First-principles data

HfNi$_{2}$Si$_{2}$ (I4/mmm), +2% strain applied along the [001] axis
functional: MS-B86bl
cell volume per atom: 13.4 A^3/atom

AgZn$_{3}$ (I4/mmm)
functional: PET-OMAD-S (machine-learned potential)
cell volume per atom: 14.5 A^3/atom

GaAlB2N4 (R3m)
functional: DFT (r2SCAN)
lattice parameter a: 2.867 angstrom
c lattice constant: 28.30 angstrom
density: 4.310 g cm⁻³
mean nearest-neighbour (NN) spacing: 1.663 angstrom
smallest first-neighbour distance of gallium: 1.860 angstrom
longest Ga–X distance (X = first-shell neighbor): 1.933 angstrom

LaYP2 (P4/mmm)
functional: DFT (PBEsol)
bulk modulus: 83 GPa

Ni2CuZn4 (I4/mmm)
functional: hybrid DFT (HSE06)
calculated E$_{gap}$: 0.00 eV

AgCuAl$_{2}$Te$_{4}$ (I$\bar{4}$2m)
functional: HISS
lowest zone-center optical phonon frequency (negative if imaginary): 54.57 cm^-1

AgGaGe$_{5}$ (P4/mmm)
functional: hybrid DFT (HSE06)
bulk modulus: 69 GPa

half-Heusler MgCuSb
functional: HISS
lowest zone-center optical phonon frequency (negative if imaginary): 164.9 cm^-1

CoIrGe$_{2}$ (Pmn2$_{1}$), +1% strain applied along the [010] axis
functional: DFT (r2SCAN)
lowest zone-center optical phonon frequency (negative if imaginary): 81.65 cm^-1

Sr2Zn (I4/mcm)
functional: DFT (PBEsol)
electron-phonon resistivity at 300 K: 64.7 μΩ·cm

K$_{2}$BrCl (Cmmm)
functional: hybrid DFT (HSE06)
calculated smallest direct gap: 5.482 eV

LaSn (Cmcm)
functional: DFT (PBEsol)
heat of formation: -0.84 eV/atom

YGaSe$_{2}$ (R$\bar{3}$m)
functional: DFT (r2SCAN)
calculated E$_{gap}$: 0.79 eV

SnGeAs2 (I-42d)
functional: DFT (PBEsol)
density: 5.915 g cm⁻³
mean nearest-neighbour (NN) spacing: 2.555 angstrom
lattice parameter a: 6.910 angstrom
c lattice constant: 8.023 angstrom
Sn-site bond length averaged over the 4 nearest neighbours: 2.842 angstrom

RuIr (P$\bar{6}$m2)
functional: DFT (r2SCAN)
(ρλ)_ab: 5.096 10⁻¹⁶ Ω m²
out-of-plane (c-axis) ρλ product: 4.782 10⁻¹⁶ Ω m²

V$_{2}$NbMoSi$_{4}$ (Pmm2)
functional: hybrid DFT (HSE06)
density of states within about 0.2 eV of the Fermi energy: 0.396 states/eV per atom

Ta$_{2}$TiW$_{3}$ (Cmmm)
functional: hybrid DFT (HSE06)
density of states within about 0.2 eV of the Fermi energy: 0.826 states/eV per atom

Al4 Ga1 In1 P2 Sb4 (Cm, No. 8)
functional: HISS+SOC
cell volume per atom: 26.5 A^3/atom

Ta$_{2}$Al$_{5}$Co (Cmmm)
functional: DFT (r2SCAN)
remark: not the ground state
cell volume per atom: 15.3 A^3/atom

MgY$_{2}$InO (P4/mmm)
functional: DFT (r2SCAN)
density: 5.030 g cm⁻³
mean nearest-neighbour (NN) spacing: 2.566 angstrom
Y–neighbour distance averaged over the 2 closest atoms: 2.337 angstrom
In–neighbour distance averaged over the 2 closest atoms: 2.515 angstrom

Co$_{2}$WSi$_{2}$ (Fmmm)
functional: hybrid DFT (HSE06)
density of states within about 0.4 eV of the Fermi energy: 0.413 states/eV per atom

Ir$_{3}$Ni (P$\bar{6}$m2)
functional: DFT (r2SCAN)
(ρλ)_ab: 5.522 10⁻¹⁶ Ω m²
out-of-plane (c-axis) ρλ product: 4.114 10⁻¹⁶ Ω m²

Ti$_{3}$N$_{4}$ (R$\bar{3}$m)
functional: DFT (PBEsol)
bulk modulus: 236 GPa
experiment: Ti3N4 (I-43d): bulk modulus 290 GPa (X-ray P-V equation of state in a diamond anvil cell)

Sc3HfZr2Ni6 (C2/m)
functional: vdW-DF3-opt1
calculated E$_{gap}$: 0.00 eV

ZrTiFeAl$_{3}$ (R3m)
functional: PET-OMat-S (machine-learned potential)
remark: without LO-TO splitting
maximum zone-center phonon frequency (no LO-TO splitting): 482 cm^-1

EuAgSn$_{3}$ (I4mm)
functional: hybrid DFT (HSE06)
magnetic moment: 1.41 μ_B/atom

HfZr$_{3}$Au$_{2}$ (P4mm)
functional: DFT (PBEsol)
heat of formation: -0.44 eV/atom

W$_{3}$Ge$_{5}$As (C2)
functional: DFT (PBEsol)
lowest zone-center optical phonon frequency (negative if imaginary): 95.80 cm^-1

Mg$_{3}$ZnHg$_{2}$O$_{6}$ (Pm)
functional: SevenNet-l3i5+D3(BJ) (machine-learned potential)
cell volume per atom: 12.0 A^3/atom

La$_{2}$Te$_{3}$ (R$\bar{3}$c)
functional: PET-MAD-S 1.6 (machine-learned potential)
G$_{VRH}$: 19.68 GPa
Hill-averaged Young's modulus: 51.13 GPa
elastic constant C$_{11}$: 64.74 GPa
elastic constant C$_{12}$: 38.79 GPa
elastic constant C$_{13}$: 26.18 GPa
elastic constant C$_{33}$: 70.48 GPa

LaGaAl (P$\bar{6}$m2)
functional: DFT (r2SCAN)
cell volume per atom: 24.7 A^3/atom

CsRbGaInO$_{4}$ (P2/m)
functional: DFT (PBEsol)
remark: without LO-TO splitting
maximum zone-center phonon frequency (no LO-TO splitting): 506 cm^-1